Computed values

DFT-PBEsol run on InGaSSe, nanosheet finished: mean in-plane stiffness (2D Young's modulus) = 63.74 N/m
PBE+D3(BJ) run on SbNbTe4 [P-6m2], at 2 GPa finished: V/N = 26.2 Å^3/atom
hybrid DFT (HSE06) run on Sb2S3, nanosheet, under an in-plane biaxial strain of -0.5% finished: calculated band gap = 1.13 eV
SevenNet-0 (machine-learned potential) run on GaAl2As3 [P3m1] finished: elastic Debye temperature θ_D = 322.0 K
r2SCAN+rVV10 run on TaRuCo2 [P4/mmm] (remark: without LO-TO splitting) finished: highest optical phonon frequency at Γ = 247 cm⁻¹
HSE06@PBE run on perovskite-type RbNbO3 [Amm2] finished: calculated band gap = 4.03 eV
rSCAN run on PbGe7 [Pmm2] finished: DOS within ~0.2 eV of E_F = 0.061 states/eV per atom
DFT (r2SCAN) run on HfZrTi2O8 [Cm], [010]–[100] shear strain: +2.25% (remark: doubtful) finished: direction-averaged hole mass m_h (harmonic mean) = 5.042 m₀
DFT-PBEsol run on Ba2ZrPbO6 [I4/m], -0.8% biaxial strain in the (001) plane finished: softest optical mode frequency at q = 0 (negative if unstable) = 51.79 cm⁻¹, mean high-frequency relative permittivity = 5.270, zero-frequency electronic refractive index (directional average) = 2.296, extraordinary minus ordinary refractive index = 0.025
DFT-PBE run on HfNbC2 [Imma] finished: heat of formation = -0.81 eV/atom
DFT (LDA) run on Cd5ZnS5Se [P2], uniaxially strained by -3% along [001] finished: m_e* = 0.09 m₀
SevenNet-0 (machine-learned potential) run on LaCd [Pm-3m], at the lattice parameters of LaZn finished: shear modulus (VRH average) = 8.12 GPa, VRH Young's modulus = 23.48 GPa, c11 = 72.26 GPa, c12 = 71.30 GPa, c44 = 24.82 GPa, Hill-averaged Poisson ratio = 0.445
DFT-PBE run on RuCo3Si4 [R3], (0001) biaxial strain, ε = +1% finished: DOS within ~0.2 eV of E_F = 0.588 states/eV per atom, degree of spin polarisation around E_F = -51.38 %, largest local spin magnetic moment μ_spin = 0.290 μB, E_strained − E_unstrained = 2.644 meV atom⁻¹, avg. in-plane stress (+ = tension) = 3.558 GPa
LAK run on PbF2 [P41212] finished: direction-averaged hole mass m_h (harmonic mean) = 2.623 m₀
PBE+D3(BJ) run on Bi2Sb4Se2Te7 [Cm], (100) biaxial strain, ε = +1.5% finished: E_strained − E_unstrained = 3.170 meV atom⁻¹, avg. in-plane stress (+ = tension) = 1.040 GPa
DFT-PBE run on HfZrTi2Si4 [Pm], (001) biaxial strain, ε = +3.6% finished: DOS within ~0.2 eV of E_F = 0.318 states/eV per atom, E_strained − E_unstrained = 33.22 meV atom⁻¹, avg. in-plane stress (+ = tension) = 8.542 GPa
rSCAN run on Ag3Sb [P63/mmc] (remark: doubtful) finished: DOS within ~0.2 eV of E_F = 0.126 states/eV per atom
DFT-PBE run on ordered Mg0.5Zn0.5Se [Cm], under uniaxial strain of +2.4% in the [001] direction, other dimensions fixed finished: direction-averaged hole mass m_h (harmonic mean) = 0.370 m₀, E_strained − E_unstrained = 3.616 meV atom⁻¹, uniaxial tensile stress (negative in compression) = 1.804 GPa
DFT (r2SCAN) run on TiTaSi4 [Pmma] (remark: doubtful: it includes the strain energy of another functional's geometry) finished: heat of formation = -0.39 eV/atom
optB88-vdW run on BaRu2As2 [I4/mmm], at 20 GPa finished: DOS within ~0.2 eV of E_F = 0.364 states/eV per atom
DFT (r2SCAN) run on C [Fd-3m] finished: direction-averaged hole mass m_h (harmonic mean) = 0.321 m₀ [lab value: hole mass 1.1 m_e (diamond, single crystal, effective mass from Hall data, natural p-type, Hall measurements)]
DFT-PBEsol run on W2TiReS8 [P3m1], uniaxially strained by -1% along [11-20] (remark: doubtful) finished: DOS within ~0.4 eV of E_F = 0.310 states/eV per atom, largest local spin magnetic moment μ_spin = 0.000 μB
DFT-PBE run on Fe2Ni [P-3m1] finished: V/N = 11.5 Å^3/atom
PET-OMat-S (machine-learned potential) run on Co2FeAl [Cmcm] finished: heat of formation = -0.34 eV/atom [lab value: Co2FeAl (alloy, Pm-3m): formation enthalpy -90 kJ/mol (298 K, high-temperature direct synthesis calorimetry)]
DFT-PBE run on antiperovskite Ti3AlC finished: DOS within ~0.2 eV of E_F = 0.601 states/eV per atom
rigid-ion Morse (force field) run on monoclinic ZrO2, uniaxially strained by -1.5% along [010] finished: V/N = 11.9 Å^3/atom [lab value: unstrained ZrO2 (P21/c): volume 11.88 Å³/atom (diffraction)]
CHGNet 0.3.0 (machine-learned potential) run on CaFeOS [Cmc21], (001) biaxial strain, ε = -1% (remark: doubtful: it relaxed to a cell whose proportions differ from the given one's by over 8%) finished: E_strained − E_unstrained = 0.656 meV atom⁻¹, avg. in-plane stress (+ = tension) = -0.607 GPa
revPBE+D3 run on CaZnCl4, nanosheet, under an in-plane biaxial strain of +3% finished: ionization potential (IP) = 7.75 eV
PBEsol+SOC run on TlSe [P63/mmc], (0001) biaxial strain, ε = +1% finished: DOS within ~0.2 eV of E_F = 0.520 states/eV per atom, mean Fermi velocity ⟨v_F⟩ = 5.429 10⁵ m/s
DFT (LDA) run on CdGaAlSe4 [I-4] finished: V/N = 24.6 Å^3/atom
EAM (force field) run on TiMoAl2 [Pmmm] finished: shear modulus (VRH average) = 22.14 GPa, VRH Young's modulus = 60.05 GPa, Hill-averaged Poisson ratio = 0.356, polycrystalline longitudinal sound velocity = 4.582 km s⁻¹, transverse acoustic velocity v_T in polycrystalline form = 2.167 km s⁻¹, elastic Debye temperature θ_D = 280.1 K
PET-OMAD-S (machine-learned potential) run on TaWMo2 [P2/m] finished: heat of formation = -0.07 eV/atom